DFT results

C15 ScNi₂ by B3LYP -> local spin moment on Sc 0.00 Bohr magnetons, local spin moment on Ni 0.00 Bohr magnetons
ScCo2 (Fd-3m) by optB86b-vdW -> local spin moment on Sc 0.20 Bohr magnetons, local spin moment on Co 1.02 Bohr magnetons
alpha-scandium by optB88-vdW -> local spin moment on Sc 0.00 Bohr magnetons
C14 ScFe₂ by HSE06+D3 -> local spin moment on Sc 0.81 Bohr magnetons, local spin moment on Fe 2.93 Bohr magnetons
Sc₂Al (P6₃/mmc) by r2SCAN0 -> local spin moment on Sc 0.33 Bohr magnetons
hexagonal Sc3In (P63/mmc) by BEEF-vdW -> local spin moment on Sc 0.40 Bohr magnetons; vs lab value: ordered moment 0.066 μB (for Sc, magnetisation)
Sc₂Co (I4/mcm) by revPBE -> local spin moment on Sc 0.00 Bohr magnetons, local spin moment on Co 0.00 Bohr magnetons